First-principles data

crystal & symmetry & system & functional & result & lab value \\
\hline
trigonal CCrHf & P3m1 & - & rMS-RPBEl & ΔH_f -0.2 eV/atom & - \\
tetragonal Au2BaO4 & I4_1/a & +2.4% [001] uniaxial strain & PET-OMAD-S+D3(BJ) (machine-learned potential) & volume per atom 15 A^3/atom & unstrained Au2BaO4 (I41/a): volume = 15.14 Å³/atom (diffraction) \\
Mg6AgSn & P4/mmm & - & DFT-LDA & volume per atom 21 A^3/atom & - \\
tetragonal AlIn2Mg & I-4m2 & (001) plane strained biaxially by -1.5% & r2SCAN meta-GGA & unit-cell parameter a 4.302 Å; lattice constant c 9.371 Å; calculated density 5.380 g/cm^3; average nearest-neighbor distance 3.042 Å; shortest Mg–X distance (X in the first shell) 3.042 Å; longest Mg bond length in the first coordination shell 3.180 Å & - \\